Within WC, C15 SrIr₂ is found to have a volume of 18.7 Å³/atom.
Within DFT-PBEsol, Cu6InAuS4 (R-3) (-0.5% biaxial strain in the (10-10) plane) (remark: doubtful: the cells may differ in a second way, such as a distortion that only some of them made, so their differences needn't come from the stated change) is found to have a volume of 16.0 Å³/atom.
Ga₂PBr (R3m, no. 160) was studied in DFT (LDA), where its volume equals 24.8 Å³/atom.
Within SevenNet-0 (machine-learned potential), TaWCr2P4 (Amm2) (at 3 GPa) (remark: doubtful: it relaxed to a cell whose proportions differ from the given one's by over 8%) is found to have a volume of 13.5 Å³/atom.
Within MACE-MPA-0 (machine-learned potential), Li₆CdCl₈ (Fm3̄m, no. 225) is found to have a volume of 19.1 Å³/atom.
CoSnH₃ (Cmcm, no. 63) (-1.5% uniaxial strain along [001]) was studied in PBE+D3(BJ), where its volume equals 9.9 Å³/atom.
Within r²SCAN+D3(BJ), RuO₄ (C2/c, no. 15) is found to have a volume of 14.6 Å³/atom.
Sr₂TiSnO₆ (P4/mcc, no. 124) was studied in rigid-ion Morse (force field) (remark: doubtful), where its volume equals 12.8 Å³/atom.
Within DFT-PBEsol, wurtzite MgSe (P63mc) is found to have a volume of 26.2 Å³/atom.
Within DFT-PBEsol, CoAgCu₂Al₆ (P3m1, no. 156) (-0.8% uniaxial strain along [0001]) is found to have a volume of 14.8 Å³/atom.
spinel MnIn₂O₄ (+1.5% biaxial strain in the (001) plane) was studied in DFT-PBE, where its volume equals 13.7 Å³/atom.
AlBNP (P6̄m2, no. 187) was studied in PBE+D3(BJ), where its volume equals 14.1 Å³/atom.
alpha-NaOH (Cmcm) was studied in PET-OMat-S (machine-learned potential), where its volume equals 11.3 Å³/atom. Measurements on NaOH (P21/m) find a volume of 10.98 Å³/atom (diffraction).
Within DFT-PBEsol, Ga₂NAs (Pm, no. 6) is found to have a volume of 16.5 Å³/atom.
Within PET-OMAD-S (machine-learned potential), HfSiC₂ (R3m, no. 160) is found to have a volume of 13.0 Å³/atom.
Within SevenNet-0 (machine-learned potential), AgCoO₂ (P4/mmm, no. 123) (at 16 GPa) (remark: not the ground state) is found to have a volume of 10.3 Å³/atom.
MgZnO₂ (P4̄m2, no. 115) (-2.4% biaxial strain in the (110) plane) was studied in rigid-ion Morse (force field), where its volume equals 11.7 Å³/atom.
InBAsP (Pmm2, no. 25) was studied in DFT-PBE, where its volume equals 19.4 Å³/atom.
NaZnCO3F (P-6m2) was studied in DFT-r2SCAN, where its volume equals 11.2 Å³/atom.
HfTiO4 (C2) was studied in optB88-vdW, where its volume equals 13.0 Å³/atom.
Mg₂Cd₂HgTe₅ (P3m1, no. 156) was studied in PET-OMat-S (machine-learned potential), where its volume equals 35.7 Å³/atom.
Ge3Si7 (Imm2) (+1.5% biaxial strain in the (001) plane) was studied in Tersoff (force field), where its volume equals 21.1 Å³/atom.
GaAl₄P₅ (Imm2, no. 44) (at 0.5 GPa) was studied in DFT-PBEsol, where its volume equals 20.3 Å³/atom.
SnSi₅C₆ (P3m1, no. 156) was studied in DFT (LDA), where its volume equals 11.1 Å³/atom.
Within GFN1-xTB (tight binding), B20 CoSi (P2₁3, no. 198) (at 8 GPa) is found to have a volume of 11.1 Å³/atom.
wurtzite GaAs was studied in DFT-r2SCAN, where its volume equals 22.8 Å³/atom. Measurements on GaAs (F-43m) find a volume of 22.59 Å³/atom (diffraction).
InAlN₂ (R3m, no. 160) was studied in MS2, where its volume equals 12.9 Å³/atom.
SnSi₃O₈ (C2/m, no. 12) (+2% uniaxial strain along [010]) was studied in rigid-ion Morse (force field), where its volume equals 9.2 Å³/atom.
Within DFT (LDA), CsBr₂F (P4/mmm, no. 123) is found to have a volume of 29.9 Å³/atom.
Within PET-MAD-S 1.6 (machine-learned potential), TiTaNbN₃ (C2/m, no. 12) is found to have a volume of 10.3 Å³/atom.
MoCo₂Si₆ (P3̄m1, no. 164) (at 5 GPa) was studied in SevenNet-l3i5 (machine-learned potential), where its volume equals 13.3 Å³/atom.
ZrMo₃Te₈ (Pm, no. 6) (at 0.5 GPa) was studied in rVV10, where its volume equals 26.9 Å³/atom.